First-principles data

orthorhombic Ta2NbCN2 [#44] by PET-OMat-S (machine-learned potential) → volume 11.8 Å³/atom
orthorhombic Lu2FeB2C2 [#72] by PBE → volume 13.3 Å³/atom
rock-salt TiN [Fm-3m] by LAK → volume 9.8 Å³/atom; vs experiment: volume = 9.49 Å³/atom (diffraction)
rhombohedral Sb [R-3m] by LDA → volume 29.4 Å³/atom; vs experiment: volume = 29.96 Å³/atom (4 K, diffraction)
gray As [R-3m] by optB86b-vdW → volume 21.9 Å³/atom; vs experiment: volume = 21.52 Å³/atom (299 K, diffraction)
tetragonal La2PbS4 [#122] by PET-MAD-S 1.6+D3(BJ) (machine-learned potential) → volume 24.0 Å³/atom
cubic YCd3 [#225], pressurized to 4 GPa by LDA → volume 20.0 Å³/atom; vs experiment: YCd3 (Fm-3m) at ambient pressure: volume = 25.45 Å³/atom (diffraction)
Sc2O3 [R3m] by PBE → volume 12.5 Å³/atom; vs experiment: Sc2O3 (Ia-3): volume = 11.89 Å³/atom (296 K, diffraction)
orthorhombic ordered Ge0.25Si0.75C [#25], pressurized to 2 GPa by rev-vdW-DF2 → volume 11.1 Å³/atom
HgS [P63mc], +0.75% biaxial strain in the (0001) plane by PBEsol+D3(BJ) → volume 24.9 Å³/atom; vs experiment: unstrained HgS (F-43m): volume = 25.05 Å³/atom (diffraction)
orthorhombic Sc2PBr2Cl [#47], +2% biaxial strain parallel to (010) by PET-OMat-S (machine-learned potential) → volume 25.8 Å³/atom
monoclinic ordered Hf0.75Zr0.25S1.25Se0.75 [#6] by PBE+D3(BJ) → volume 22.6 Å³/atom